First-principles data

CoTi2WN5 (Cmc21) / DFT (r2SCAN) / largest atomic moment 1.20 μB / magnetisation 0.00 T / size of the spin polarisation at Fermi level 0.00 % / lead of parallel spins over the best other order -41 meV per magnetic atom
MoAsO4 (Pna21) / r2SCAN+U / shear modulus 61 GPa / Young's modulus 141 GPa
NiPd2Cu (P4/mmm) / DFT (r2SCAN) / net moment 0.35 μB/atom
Ag3Ga2P3 (P1) / r2SCAN+rVV10 / energy above competing phases 61 meV/atom / states at Fermi level 0.10 per eV per atom
CoNi3Ge2 (P-3m1) / DFT (r2SCAN) / energy of formation -0.16 eV/atom
ScVO4 (P21/c) / DFT (r2SCAN) / bulk modulus 89 GPa; vs experiment: ScVO4 (zircon, I41/amd): bulk modulus = 178 GPa (300 K, high-pressure powder XRD)
Si2B11P (Cm) / DFT (r2SCAN) / density 2.54 g/cm³ / energy above competing phases 5 meV/atom / cohesive energy 5.95 eV/atom
HgReCl6 (C2) / r2SCAN+rVV10 / gain of a spin spiral over the lowest collinear order 4.4 meV per magnetic atom / period of the spin spiral 17 Å / twist of the spin spiral 209 ° per nm
(001) CrTcOF5 surface (P2/c) / r2SCAN+U (remark: may be polar) / surface energy 0.96 J/m2
wurtzite MgTe / DFT (r2SCAN) / electronic permittivity by r2SCAN 4.96
Cu2MnHfS4 (R-3m) / r2SCAN+rVV10 / energy of formation -0.92 eV/atom
W3SiN6 (Cm) / DFT (r2SCAN) / density 10.51 g/cm³ / energy above competing phases 14 meV/atom / cohesive energy 6.46 eV/atom / states at Fermi level 0.01 per eV per atom
Ti5Os7Sb3 (R3m) / DFT (r2SCAN) / density 13.36 g/cm³ / energy above competing phases 223 meV/atom / cohesive energy 6.19 eV/atom / states at Fermi level 0.45 per eV per atom
LiBO2 (P41212) / DFT (r2SCAN) / bulk modulus 166 GPa
rutile MgF2 / r2SCAN0 / calculated band gap 10.96 eV; vs experiment: optical gap = 11.8 eV (single crystal)
Ca3ScAlSb4 (C2) / DFT (r2SCAN) / volume 31.2 Å³/atom